cubic K3Bi (space group Fm-3m, #225) by LDA (remark: without LO-TO splitting) -> top zone-centre optical mode 118 1/cm
hexagonal-diamond Ge (space group P63/mmc), at 3 GPa by GGA-PBEsol (remark: without LO-TO splitting) -> top zone-centre optical mode 303 1/cm [lab value: Ge (4-layer polytype, P63/mmc) at ambient pressure: highest zone-centre phonon = 299 cm⁻¹ (powder, Raman)]
Al2B4N5Sb (space group Amm2, #38) by PET-MAD-S 1.6+D3(BJ) (machine-learned potential) (remark: without LO-TO splitting) -> top zone-centre optical mode 1650 1/cm
1T-TaSe2 (space group P-3m1), -3% biaxial strain in the (0001) plane, other dimensions held by PBE+D3(BJ) (remark: without LO-TO splitting) -> top zone-centre optical mode 280 1/cm
CdHgSSe (space group P3m1, #156) by GGA-PBE (remark: without LO-TO splitting) -> top zone-centre optical mode 239 1/cm
15R-SiC (space group R3m, #160) by GGA-PBEsol (remark: without LO-TO splitting) -> top zone-centre optical mode 921 1/cm [lab value: highest zone-centre phonon = 965 cm⁻¹ (15R, Raman)]
MgZnO2 (space group P3m1, #156), +2% equibiaxial strain in (0001) by GGA-PBE (remark: without LO-TO splitting) -> top zone-centre optical mode 500 1/cm
Si (space group C2/m, #12), uniaxial strain ∥ [100]: +3.6% by Tersoff (force field) (remark: without LO-TO splitting) -> top zone-centre optical mode 606 1/cm [lab value: unstrained Si (Fd-3m): highest zone-centre phonon = 523 cm⁻¹ (298 K, Raman scattering)]
alpha-cristobalite SiO2, applied [110]–[001] shear of +0.75% by non-SCC DFTB (tight binding) (remark: without LO-TO splitting) -> top zone-centre optical mode 1179 1/cm [lab value: unstrained SiO2 (P41212): highest zone-centre phonon = 1196 cm⁻¹ (powder, infrared spectroscopy)]
IrSi2 (space group Fm-3m, #225), uniaxial strain ∥ [001]: +2.4% by GGA-PBEsol (remark: without LO-TO splitting) -> top zone-centre optical mode 320 1/cm
MoH (space group P42/mmc, #131) by PET-OMAD-S (machine-learned potential) (remark: without LO-TO splitting) -> top zone-centre optical mode 1597 1/cm
GeSi5 (space group Imm2), at 2 GPa by Tersoff (force field) (remark: without LO-TO splitting) -> top zone-centre optical mode 546 1/cm
Li2LaNdO4 (space group I-4m2) by MACE-MPA-0 (machine-learned potential) (remark: without LO-TO splitting) -> top zone-centre optical mode 443 1/cm
YAu2Tl (space group Fm-3m, #225) by MACE-MPA-0 (machine-learned potential) (remark: without LO-TO splitting) -> top zone-centre optical mode 110 1/cm
GaC (space group P63/mmc), on the lattice of NbC by PET-OMAD-S (machine-learned potential) (remark: without LO-TO splitting) -> top zone-centre optical mode 550 1/cm
Au2ZnGeS4 (space group I-42m) by PET-MAD-S 1.6 (machine-learned potential) (remark: without LO-TO splitting) -> top zone-centre optical mode 334 1/cm
GaAl2P2As (space group Imm2, #44) by GGA-PBE (remark: without LO-TO splitting) -> top zone-centre optical mode 425 1/cm
B2 RuAl (space group Pm-3m, #221), -1% equibiaxial strain in (111) by CHGNet 0.3.0 (machine-learned potential) (remark: without LO-TO splitting) -> top zone-centre optical mode 170 1/cm
In2PAs (space group P3m1, #156), +3% equibiaxial strain in (0001) by GFN1-xTB (tight binding) (remark: without LO-TO splitting) -> top zone-centre optical mode 338 1/cm
NbTaN2 (space group P-3m1, #164) by rev-vdW-DF2 (remark: without LO-TO splitting) -> top zone-centre optical mode 517 1/cm
Ga7AlP8 (space group P-4m2, #115) by GGA-PBEsol (remark: without LO-TO splitting) -> top zone-centre optical mode 460 1/cm
GaS, two-dimensional crystal by PET-OMat-S (machine-learned potential) (remark: without LO-TO splitting) -> top zone-centre optical mode 345 1/cm
B1 RbH, (001) plane strained biaxially by +1.5%, remaining dimensions unchanged by vdW-DF-cx (remark: without LO-TO splitting) -> top zone-centre optical mode 437 1/cm
TiNb2CN2 (space group I4mm) by MACE-MPA-0 (machine-learned potential) (remark: without LO-TO splitting) -> top zone-centre optical mode 615 1/cm
YAlO3 (space group R-3c) by LDA (remark: without LO-TO splitting) -> top zone-centre optical mode 790 1/cm
MgCuO2 (space group Pm, #6) by SevenNet-0 (machine-learned potential) (remark: without LO-TO splitting) -> top zone-centre optical mode 540 1/cm
WTe2, sheet by revPBE (remark: without LO-TO splitting) -> top zone-centre optical mode 238 1/cm
Sb2AlNP2 (space group P3m1) by MACE-MPA-0 (machine-learned potential) (remark: doubtful: it relaxed to a cell whose proportions differ from the given one's by over 8%; without LO-TO splitting) -> top zone-centre optical mode 420 1/cm
SrHfO3 (space group Imma, #74), uniaxial strain ∥ [100]: +1% by GGA-PBEsol (remark: without LO-TO splitting) -> top zone-centre optical mode 814 1/cm
hexagonal La2O3 (space group P-3m1, #164), -3% equibiaxial strain in (0001) by PET-OMat-S+D3(BJ) (machine-learned potential) (remark: without LO-TO splitting) -> top zone-centre optical mode 443 1/cm [lab value: unstrained La2O3 (P-3m1): highest zone-centre phonon = 408 cm⁻¹ (single crystal, Raman spectroscopy)]
Cu4OS (space group P-43m, #215) by MACE-MPA-0 (machine-learned potential) (remark: without LO-TO splitting) -> top zone-centre optical mode 461 1/cm
SiGe (space group R-3m), -1% biaxial strain in the (0001) plane by GGA-PBEsol (remark: without LO-TO splitting) -> top zone-centre optical mode 471 1/cm [lab value: Si0.5Ge0.5 (diamond-type random alloy, Fd-3m): highest zone-centre phonon = 490 cm⁻¹ (film, 300 K, Raman scattering)]